At the SevenNet-l3i5 (machine-learned potential) level, L21 CrFe2Al shows an average volume per atom of 11.4 Å3/atom.
According to MACE-MPA-0+D3(BJ) (machine-learned potential), ordered InTe0.5Se0.25S0.25 in No. 156 (ordered P3m1 structure with 25% unlike-atom pairs) has an average volume per atom of 32.1 Å3/atom.
At the PBEsol level, ordered Sn0.5Ge1.5SiSb4 in No. 6 shows an average first-shell bond length around the Sb site of 2.680 angstrom.
According to PET-MAD-S 1.6 (machine-learned potential), NaBaGaF6 in No. 149 has a C44 of 31.80 GPa.
At the PBE level, RhCuAl2 in No. 12 shows a density of electronic states g(E) within roughly 0.2 eV on either side of the Fermi level of 0.346 states/eV per atom and an average vF of 7.027 10⁵ m/s.
At the PBEsol level, ordered Al0.75Ga0.25As in No. 215 ((111) in-plane biaxial strain of -0.75%) shows a unit cell dimension a of 5.656 angstrom, a calculated density of 4.133 g/cm3, an avg. NN distance rNN of 2.447 angstrom, a minimum distance from Ga to its nearest neighbors of 2.448 angstrom, a d_max from Ga to its first coordination shell of 2.458 angstrom and an εzz (z normal to the (111) plane) of 0.400 %.
As measured, unstrained InSb (F-43m) has a volume of 33.85 Å³/atom (diffraction). At the PBE level, InSb-I (under uniaxial strain of +0.5% in the [001] direction) shows an average volume per atom of 36.6 Å3/atom.
At the PBE level, KPb2PCl2 in No. 187 shows a hole effective mass (harmonic mean over directions) of 0.621 m_e, a G_VRH of 14.00 GPa, a VRH-averaged elastic modulus E of 36.40 GPa, a C11 of 45.45 GPa and a C12 of 23.14 GPa.
In experiments on Li2CdPb (Fm-3m), the volume is 18.71 Å³/atom (diffraction). At the r²SCAN level, Li2CdPb in No. 225 shows an average volume per atom of 19.6 Å3/atom.
At the SevenNet-0 (machine-learned potential) level, CdZnSiO4 in No. 74 shows a lowest ω_opt(Γ) (< 0 if imaginary) of -28.32 1/cm.
In the lab, AlP (F-43m) at ambient pressure shows a static permittivity of 9.8 (300 K). According to RPBE+D3, B3 AlP (P = 6 GPa) has a static relative permittivity of 9.9.
As measured, MgGeO3 (ilmenite, R-3) has a density of 4.97 g/cm³. At the PBE+D3(BJ) level, MgGeO3 in No. 99 shows a calculated density of 4.221 g/cm3, an avg. NN distance rNN of 1.866 angstrom, a unit cell dimension a of 3.493 angstrom, a unit-cell parameter c of 4.672 angstrom and an average Ge-site bond length (5 nearest neighbors) of 1.854 angstrom.
According to LDA, TaCrN2 in No. 156 (ISPIN = 1) (remark: doubtful: it includes the strain energy of another functional's geometry) has a total energy with respect to the ferromagnetically initialized calculation of -78.16 meV per Cr atom.
According to PBEsol, ThCr2Si2-type BaFe2As2 (remark: doubtful) has a N(EF) of 0.623 states/eV per atom.
In experiments on Se (P3221), the density is 4.8 g/cm³ (grey, 298 K) and a = 4.366, c = 4.954 Å (powder, X-ray diffraction reference card). According to PBE, trigonal Se has a calculated density of 4.425 g/cm3, an avg. NN distance rNN of 2.404 angstrom, a unit-cell parameter c of 5.048 angstrom and an average Se-site bond length (2 nearest neighbors) of 2.404 angstrom.
At the PET-OMat-S (machine-learned potential) level, Ti3PtSi4 in No. 6 (under uniaxial strain of +2% in the [001] direction) shows an average volume per atom of 15.1 Å3/atom.
At the PBE level, ordered CoGa0.5Al0.5 in No. 123 (under uniaxial strain of +2% in the [110] direction) shows an average volume per atom of 11.9 Å3/atom.
At the r²SCAN+D3(BJ) level, chalcopyrite MgGeAs2 shows a theoretical minimum direct energy gap of 1.310 eV.
According to RPBE, ordered KBr0.5I0.5 in No. 123 has a C11 of 29.59 GPa, a C12 of 0.95 GPa, a C13 of 1.33 GPa, a C33 of 29.05 GPa and a C44 of -0.53 GPa.
At the PBEsol level, SnSi6C7 in No. 160 ((0001) in-plane biaxial strain of +1%) shows a hole effective mass (harmonic mean over directions) of 0.617 m_e, an E(ε) − E(0) of 3.514 meV per atom and a mean in-plane stress (negative in compression) of 5.063 GPa.
According to MACE-MPA-0 (machine-learned potential), LiNbO3-type MgSiO3 has a lowest ω_opt(Γ) (< 0 if imaginary) of 260.3 1/cm.
At the PBE level, Hf2ZrMoN4 in No. 99 (P = 2 GPa) shows a density of electronic states g(E) within roughly 0.2 eV on either side of the Fermi level of 0.474 states/eV per atom.
At the PBE level, SrSnGe2 in No. 123 (P = 0.5 GPa) shows an average volume per atom of 24.5 Å3/atom.
At the PBEsol level, nitratine (NaNO3) in No. 167 ((0001) in-plane biaxial strain of -0.75%) shows an εzz (z normal to the (0001) plane) of 0.912 %.
When MnH2O2 (P-3m1) is measured, the ordered moment is 4.9 μB (trigonal, for Mn, 4.2 K). According to HSE06, pyrochroite MnH2O2 (remark: not the ground state) has a largest on-site spin moment of 4.296 Bohr magnetons.
At the MACE-MPA-0 (machine-learned potential) level, Pb3Ge3Si4 in No. 44 (remark: doubtful: it relaxed to a cell whose proportions differ from the given one's by over 8%) shows a lowest ω_opt(Γ) (< 0 if imaginary) of 11.25 1/cm.
At the PET-OMAD-S (machine-learned potential) level, ordered Hf0.5Ti0.5B in No. 166 shows an average volume per atom of 12.5 Å3/atom.
At the PBEsol level, HfSi in No. 65 (lattice fixed to that of TiSi) shows a density of electronic states g(E) within roughly 0.2 eV on either side of the Fermi level of 0.326 states/eV per atom, an average vF of 6.891 10⁵ m/s, a G_VRH of 104.2 GPa, a VRH-averaged elastic modulus E of 276.5 GPa, a ν (Hill average) of 0.326 and a polycrystalline longitudinal sound velocity of 5.765 km s⁻¹.
According to LDA, CsBaBr3 in No. 62 has a theoretical minimum direct energy gap of 4.019 eV.
At the LDA level, Cr2Nb2C3Si in No. 156 ((0001) in-plane biaxial strain of +0.5%) shows an εzz (z normal to the (0001) plane) of -0.514 %.
At the RPBE level, Ta2RuFe in P4/mmm shows a magnetic moment per atom of 0.35 Bohr magnetons per atom.
At the PBEsol level, AlGa2N3 in No. 36 shows a lowest ω_opt(Γ) (< 0 if imaginary) of 151.5 1/cm, a direction-averaged optical dielectric constant of 5.330 and a polarization-averaged long-wavelength refractive index of 2.309.